Computed values

* KNaO (P-1, triclinic): r2SCAN meta-GGA density 2.38 g cm⁻³, atomisation energy per atom 2.81 eV per atom
* Ca3Ru2Tc2O12 (P1, triclinic): r2SCAN meta-GGA computed Eg^dir 0.17 eV
* K5Te3 (I4/mcm, tetragonal): DFT (PBE) highest magnetic moment on any atom 0.31 μB, magnetisation μ0M 0.03 T, energy advantage of parallel spin alignment over the best alternative arrangement 0.0 meV per magnetic atom
* Cr2NbWO8 (C2, monoclinic): r2SCAN meta-GGA formation enthalpy -2.5 eV per atom
* InAlSiS4 (P-42c, tetragonal): r2SCAN meta-GGA computed Eg^dir 0.95 eV
* RhBO3 (R-3c, rhombohedral): r2SCAN+rVV10 total magnetic moment per atom 0.0 μ_B/atom
* NaCuMn2F8 (P2, monoclinic): r2SCAN meta-GGA total magnetic moment per atom 0.7 μ_B/atom
* KNaTe2 (P63/mmc): r2SCAN+rVV10 formation enthalpy -0.9 eV per atom
* PtCuB (Fddd, orthorhombic): r2SCAN meta-GGA density 11.81 g cm⁻³, atomisation energy per atom 5.32 eV per atom, density of states at the Fermi level 0.12 per eV per atom
* NbFeSi (Pnma, orthorhombic), nonmagnetic calculation: r2SCAN meta-GGA formation enthalpy -0.5 eV per atom
* CaMg3Zn2P4 (P-3m1, trigonal): r2SCAN meta-GGA total magnetic moment per atom 0.0 μ_B/atom
* CsCrCl2F (Cc): a study of an altermagnet's splitting in HSE06 (with r2SCAN+U+rVV10's k-mesh correction) HSE06-calculated average altermagnetic (AM) splitting of opposite-spin bands 0.045 eV
* LiCoSO3F3 (P-1, triclinic): r2SCAN+U (remark: the magnetic order is undecided) total magnetic moment per atom 0.3 μ_B/atom
* WSi4ON6 (P-6m2, hexagonal): HSE06 hybrid DFT computed Eg^dir 3.01 eV
* MnTe (Pnma, orthorhombic): r2SCAN+rVV10 energy advantage of parallel spin alignment over the best alternative arrangement -196 meV per magnetic atom
* Be2PN3 (Cmc2_1, orthorhombic): DFT (PBE) total magnetic moment per atom 0.0 μ_B/atom
* LaNiO2 (C2/m, monoclinic): r2SCAN+U total magnetic moment per atom 0.0 μ_B/atom
* ThScAs (I4/mmm, tetragonal): r2SCAN meta-GGA formation enthalpy -1.0 eV per atom
* LiSbSe2 (P-3m1, trigonal): r2SCAN meta-GGA formation enthalpy -0.7 eV per atom
* AgCrF5 (C2/c, monoclinic): r2SCAN+U density 4.32 g cm⁻³, E_compound − E_competing phases 23 meV/atom
* SrAu2O4 (I4_1/a, tetragonal): HSE06 hybrid DFT computed Eg^dir 3.27 eV
* KCrVO6 (P2_1, monoclinic): r2SCAN+U total magnetic moment per atom 0.0 μ_B/atom
* RbMoRe2As3 (Immm, orthorhombic): r2SCAN+rVV10 cell volume per atom 24 Å^3/atom
* ScOs3B4 (Pmmn, orthorhombic): r2SCAN meta-GGA formation enthalpy -0.4 eV per atom
* Na3LuSnO5 (C2/m, monoclinic): r2SCAN meta-GGA density 5.89 g cm⁻³, E_compound − E_competing phases 29 meV/atom, atomisation energy per atom 4.85 eV per atom
* Na3Au(CO3)2 (C2/m, monoclinic): r2SCAN meta-GGA total magnetic moment per atom 0.0 μ_B/atom
* HfNbCo2 (Fm-3m): r2SCAN meta-GGA G 67.7 GPa, elastic modulus 180 GPa
* Sc3ReC4 (Immm, orthorhombic): r2SCAN meta-GGA formation enthalpy -0.5 eV per atom
* NaInS2 (R-3m, rhombohedral): evGW0 from r2SCAN minimum direct band gap (evGW0) 3.66 eV
* zincblende MgTe: HSE06 hybrid DFT computed Eg^dir 3.33 eV [experiment: band gap 3.6 eV]
* BiNi3O6 (Cmcm): r2SCAN+rVV10 density 6.74 g cm⁻³, atomisation energy per atom 4.53 eV per atom
* V3O5(OH) (Cm, monoclinic), double counting: following, kelvin: 600: PBEsol+DMFT at 600 K magnetic-ion share of the DMFT DOS at the gap edge where that share is smaller (0 if gapless or if a wide band sets the gap) 0.0 %